{"compound": "hexagonal La3Rh2In3 (10-10) surface", "space_group": "P-62m", "system": "film 6.6 angstroms in thickness", "method": "HSE06", "calculated energy gap [eV]": 0.00}
{"compound": "orthorhombic Pt3ZnPbSb", "space_group": "Amm2", "method": "r2SCAN", "calculated energy gap [eV]": 0.00}
{"compound": "monoclinic BaSiSe3 (001) surface", "space_group": "C2/m", "system": "film 21.3 angstroms in thickness", "method": "HSEsol", "calculated energy gap [eV]": 3.11}
{"compound": "orthorhombic KAuSe (010) surface", "space_group": "Cmcm", "system": "film 8.1 angstroms in thickness", "method": "HSEsol", "calculated energy gap [eV]": 2.89}
{"compound": "tetragonal Ta5Fe", "space_group": "P4/mmm", "method": "r2SCAN+rVV10", "calculated energy gap [eV]": 0.00}
{"compound": "monoclinic Ga2SeS", "space_group": "P2/m", "system": "two-dimensional crystal, 2-layer", "method": "LDA", "calculated energy gap [eV]": 1.51}
{"compound": "tetragonal V3Au2 (110) surface", "space_group": "I4/mmm", "system": "film 8.6 angstroms in thickness", "method": "PBEsol", "calculated energy gap [eV]": 0.00}
{"compound": "Ni8SnAs2", "space_group": "P-1", "system": "(100) surface, 8.2 Å film", "method": "r2SCAN", "calculated energy gap [eV]": 0.00}
{"compound": "orthorhombic YIrSn (001) surface", "space_group": "Pnma", "system": "film 11.9 angstroms in thickness", "method": "HSE12s", "calculated energy gap [eV]": 0.00}
{"compound": "hexagonal SrNiS3", "space_group": "P63/mmc", "method": "PBEsol+DMFT", "calculated energy gap [eV]": 0.00}
{"compound": "tetragonal LaSc2Al3 (110) surface", "space_group": "P4/mmm", "system": "film 12.2 angstroms in thickness", "method": "HSE12s+SOC", "calculated energy gap [eV]": 0.00}
{"compound": "hexagonal Li3As (0001) surface", "space_group": "P63/mmc", "system": "film 3.9 angstroms in thickness", "method": "HSE06", "calculated energy gap [eV]": 1.56}
{"compound": "PtTe", "space_group": "P42/mmc", "system": "(101) surface, 6.8 Å film", "method": "HSE06", "calculated energy gap [eV]": 0.00, "lab value": "bulk PtTe (R-3m): band gap 0 eV (a metal, no gap)"}
{"compound": "orthorhombic Cd3Se2Te (100) surface", "space_group": "Imm2", "system": "film 13.2 angstroms in thickness", "method": "LDA", "calculated energy gap [eV]": 0.99}
{"compound": "Ca2CdSbBi", "space_group": "Cmc21", "system": "(100) surface, 9.3 Å film", "method": "HSE06", "calculated energy gap [eV]": 0.71}
{"compound": "Li2Bi2ZrO4Se2", "space_group": "I4/mmm", "method": "r2SCAN0", "calculated energy gap [eV]": 3.37}
{"compound": "monoclinic KNaRu2O6 (001) surface", "space_group": "C2/c", "system": "film 3.4 angstroms in thickness", "method": "r2SCAN", "remark": "not the ground state", "calculated energy gap [eV]": 0.91}
{"compound": "monoclinic Cs2KCr3Te6", "space_group": "C2/m", "method": "PBEsol+DMFT", "calculated energy gap [eV]": 0.60}
{"compound": "monoclinic Y2Cu3Al2", "space_group": "C2/m", "method": "HSE06", "calculated energy gap [eV]": 0.00}
{"compound": "orthorhombic MgLa2 (001) surface", "space_group": "Cmcm", "system": "film 14.3 angstroms in thickness", "method": "HSE12s", "calculated energy gap [eV]": 0.00}
{"compound": "monoclinic MgY2Te4 (001) surface", "space_group": "C2/m", "system": "film 13.1 angstroms in thickness", "method": "HISS", "calculated energy gap [eV]": 0.85}
{"compound": "tetragonal Ba2MgF6 (100) surface", "space_group": "I4/mmm", "system": "film 6.0 angstroms in thickness", "method": "HSE06", "calculated energy gap [eV]": 7.82}
{"compound": "hexagonal YNiIn (10-10) surface", "space_group": "P-62m", "system": "film 12.7 angstroms in thickness", "method": "HSE06", "calculated energy gap [eV]": 0.00}
{"compound": "triclinic MoWOsTe4", "space_group": "P-1", "method": "r2SCAN+rVV10", "calculated energy gap [eV]": 0.49}
{"compound": "TaVP2O10", "space_group": "P4mm", "method": "DD-r2SCANH", "calculated energy gap [eV]": 3.51}
{"compound": "Pd5Sn2", "space_group": "Ibam", "system": "(010) surface, 12.5 Å film", "method": "HISS", "calculated energy gap [eV]": 0.00}
{"compound": "Mg2Cd3Se2Te3", "space_group": "Imm2", "method": "HISS", "calculated energy gap [eV]": 2.23}
{"compound": "tetragonal SrZn2P2 (101) surface", "space_group": "I4/mmm", "system": "film 11.2 angstroms in thickness", "method": "HSE06", "calculated energy gap [eV]": 1.65, "lab value": "bulk SrZn2P2 (P-3m1): band gap 1.7 eV (powder, diffuse reflectance)"}
{"compound": "tetragonal W4Pt5Cu (110) surface", "space_group": "P4/mmm", "system": "film 7.7 angstroms in thickness", "method": "HISS", "calculated energy gap [eV]": 0.00}
{"compound": "tetragonal SrPdCuGe2 (100) surface", "space_group": "I-4m2", "system": "film 4.3 angstroms in thickness", "method": "BEEF-vdW", "calculated energy gap [eV]": 0.00}
{"compound": "orthorhombic IrGe4 (001) surface", "space_group": "Ccce", "system": "film 5.7 angstroms in thickness", "method": "HSEsol", "calculated energy gap [eV]": 0.00}
{"compound": "ScPtPdIn", "space_group": "F-43m", "system": "(110) surface, 6.9 Å film", "method": "PBEsol", "calculated energy gap [eV]": 0.00}